First-principles data

r²SCAN gives Cu2CdGeS4 (I-42m) a lowest antisite pair formation energy of 0.38 eV.
HSE predicts that Bi<sub>4</sub>Cu<sub>4</sub>Se<sub>9</sub> (Pnma) has a theoretical E<sub>g</sub> (direct) of 1.02 eV and a theoretical SOC-corrected band gap of 0.51 eV.
r²SCAN gives Ti24Al8C31 (P4/mmm) (no spin) a volumetric mass density of 4.47 g/cc, an E<sub>coh</sub> per atom of 6.57 eV/atom and a Fermi-level density of states of 0.241 per eV per atom.
r²SCAN predicts that VRh<sub>3</sub> (Pm-3m) has a volumetric mass density of 11.11 g/cc, an energy relative to competing phases of 9 meV/atom, an E<sub>coh</sub> per atom of 5.64 eV/atom and a Fermi-level density of states of 0.52 per eV per atom.
HSE gives CdZn3Se4 (I-42m) a theoretical E<sub>g</sub> (direct) of 2.11 eV and a theoretical SOC-corrected band gap of 1.97 eV. In experiments on CdZn3Se4 (alloy, F-43m), the band gap is 2.46 eV (film, 15 K, photoluminescence).
GGA-PBEsol gives Mg<sub>16</sub>Co<sub>15</sub>SnGe<sub>16</sub> (I-42m) an incompressibility of 96 GPa.
r²SCAN gives a (0001)-oriented C40 VSi<sub>2</sub> surface (P6<sub>4</sub>22) a surface energy σ of 2.08 J/m^2.
r²SCAN gives Ti2NbO6 (Cmmm) an area-averaged γ of the equilibrium crystal shape (ECS) of 0.94 J/m^2, a proportion of the equilibrium particle surface occupied by the dominant facet type of 38 %, an equilibrium crystal shape (ECS) flatness of 1.557, a Wulff shape sphericity Ψ of 0.85 and a formation energy of a 5 nm nanoparticle of -3.049 eV/atom.
HSE06 with spin-orbit coupling where it matters, at 300 K gives HgGa<sub>4</sub>Sb<sub>4</sub>Te (R3m) a density of states effective mass of holes calculated with the HSE06 hybrid functional of 0.22 m_0.
r²SCAN gives a (01-18)-oriented Ta<sub>4</sub>V<sub>9</sub> surface (R-3m) a surface energy σ of 2.81 J/m^2.
r2SCAN+U gives LiNiVO<sub>4</sub> (P4<sub>1</sub>22) an incompressibility of 135 GPa.
r²SCAN predicts that a (310)-oriented YNi<sub>4</sub>Ge<sub>2</sub> surface (P4<sub>2</sub>/mnm) (no spin) has a workfunction of 4.05 eV.
r2SCAN+rVV10 gives the (170) surface of ScCuIn2 (Cmcm) a workfunction of 3.88 eV.
HSE predicts that IrAl<sub>31</sub>Bi<sub>16</sub>Sb<sub>16</sub> (C2) has a theoretical E<sub>gap</sub> of 0.44 eV.
r²SCAN gives Ag<sub>4</sub>CdGe<sub>2</sub>S<sub>7</sub> (Cc) a ΔE<sub>f</sub> of -0.38 eV/atom.
HSE predicts that Cu<sub>2</sub>ZnGeTe<sub>2</sub>Se<sub>2</sub> (C2) has a theoretical E<sub>g</sub> (direct) of 0.71 eV and a theoretical SOC-corrected band gap of 0.57 eV.
r²SCAN gives a (10-11)-oriented La<sub>9</sub>Al<sub>5</sub>S<sub>21</sub> surface (R3) a surface energy σ of 0.71 J/m^2.
RPA, on RPBE's structures predicts that a (110)-oriented Tb<sub>3</sub>Ni<sub>6</sub>Al<sub>2</sub> surface (Im-3m) has a RPA adsorption energy of CO of -1.61 eV.
the RPA on parting layers (on PBEsol's orbitals, with r2SCAN+rVV10's spacing and relaxation) predicts that Na<sub>2</sub>Hf(OH)<sub>6</sub> (R-3) has a RPA exfoliation energy of 22.9 meV/Å^2.
r2SCAN+U predicts that a (0001)-oriented 1T-Li<sub>2</sub>MnO<sub>2</sub> surface has an E<sub>ads</sub>(H) on an anion of 1.30 eV.
r²SCAN gives Tb<sub>2</sub>PtZn (P2<sub>1</sub>/m) (remark: 4f moments left out) a net magnetic moment μ of 0.00 μ_B/atom.
GGA-PBEsol predicts that CaLa<sub>4</sub>N<sub>4</sub> (I4/m) has a volumetric mass density of 6.11 g/cc, an energy relative to competing phases of 28 meV/atom and a Fermi-level density of states of 0.28 per eV per atom.
r²SCAN gives Fe6CoSi (R3m) an average volume per atom of 11.3 A^3/atom.
r2SCAN for the defects, against the other code's G0W0 band edges gives orthorhombic perovskite LaScO<sub>3</sub> an E<sub>CBM</sub>(G0W0) − E<sub>F</sub> at the n-type doping limit of 1.14 eV.
r2SCAN+rVV10 predicts that the (112) surface of scheelite-type SrMoO4 (I41/a) has a surface energy σ of 0.75 J/m^2.
r²SCAN gives Ta3Fe8Al (P3m1) an average volume per atom of 13.2 A^3/atom.
HSE predicts that AgCdAlS<sub>3</sub> (Cm) has a theoretical E<sub>gap</sub> of 2.04 eV.
SCAN predicts that Li<sub>3</sub>Sc(BO<sub>3</sub>)<sub>2</sub> (P2<sub>1</sub>/c) (element: Li) (remark: in a cell of 24 atoms) has a negative of the relaxation volume of the lowest-energy Li vacancy of -2.7 Å3.
r²SCAN gives VBO<sub>4</sub> (I-4) a ΔE<sub>f</sub> of -2.49 eV/atom.
r²SCAN gives a dilute As solute in La28Pd11As (Cm) a dissolution energy of the dopant of -3.34 eV, a dopant solution energy at the solubility limit of 0.34 eV, a ΔV per solute atom of 4.6 Å3 and a binding energy E<sub>bind</sub> between a dopant atom and a vacancy of 0.11 eV.
r²SCAN gives a (301)-oriented Mg<sub>8</sub>Tl surface (I4/mmm) a surface energy σ of 0.56 J/m^2.
r2SCAN+rVV10 gives CdBiSb (P1) an average volume per atom of 29.0 A^3/atom.